PBE+D3(BJ) run on monoclinic ordered NbWSe3.5Te0.5 in Cm, -1.5% isotropic strain within the (100) plane finished: E_strained − E_unstrained = 6.457 meV atom⁻¹, average in-plane stress (σxx + σyy)/2 (tensile > 0) = -3.097 GPa
GFN1-xTB (tight binding) run on tetragonal SnPbSi14 in P-42m, at the lattice parameters of SnGeSi14 (remark: without LO-TO splitting) finished: ω_max(Γ) = 464 cm⁻¹
PET-MAD-S 1.6 (machine-learned potential) run on orthorhombic lanthanum gallate in Imma, +1.5% isotropic strain within the (010) plane finished: cell volume per atom = 12.0 Å3/atom; vs observed: unstrained LaGaO3 (Pnma): volume = 11.74 Å³/atom (diffraction)
PBE run on monoclinic ScB2N3 in Cm finished: cell volume per atom = 8.8 Å3/atom
PBEsol run on L12 TiCo3 in Pm-3m, at 16 GPa (remark: doubtful) finished: magnetic moment per atom = 0.08 μB per atom
LDA run on rutile titanium dioxide (remark: doubtful: it includes the strain energy of another functional's geometry) finished: heat of formation = -3.42 eV per atom; vs observed: formation enthalpy = -945 kJ/mol (rutile, 298 K)
PBEsol run on A15 trivanadium silicide, P = 4 GPa (remark: without LO-TO splitting) finished: ω_max(Γ) = 365 cm⁻¹
PET-OMAD-S+D3(BJ) (machine-learned potential) run on wurtzite ZnSe in P63mc, +2% biaxial strain in the (0001) plane finished: cell volume per atom = 22.3 Å3/atom; vs observed: unstrained ZnSe (P63mc): volume = 22.39 Å³/atom (diffraction)
r²SCAN run on monoclinic Ti3VSi4 in Pm finished: density of states N(E) averaged over approximately EF ± 0.2 eV = 0.493 states/eV per atom
r²SCAN run on ordered PbS0.5Se0.5, free-standing 2D crystal finished: ionization potential = 4.39 eV
SevenNet-l3i5 (machine-learned potential) run on NiAs-type nickel(II) telluride in P6_3/mmc finished: wavenumber of the lowest-lying optical phonon at the Brillouin zone centre (negative if imaginary) = 12.69 cm⁻¹
PBEsol run on cubic Ti3Ge in Pm-3n finished: cell volume per atom = 15.5 Å3/atom
PET-MAD-S 1.6 (machine-learned potential) run on orthorhombic ordered In0.5Ga0.25Al0.25Sb in Pmm2 (remark: without LO-TO splitting) finished: ω_max(Γ) = 301 cm⁻¹
r²SCAN run on vacancy-ordered double perovskite cesium tellurium chloride, -2% isotropic strain within the (001) plane finished: theoretical lowest direct band-gap energy E_dir = 3.046 eV
PBE run on tetragonal ReMoO6 in P4/mmm, at the lattice parameters of CrMoO6 finished: density of states N(E) averaged over approximately EF ± 0.2 eV = 0.147 states/eV per atom
PBE run on monoclinic Pt3CoGe2Si2 in Pm finished: heat of formation = -0.49 eV per atom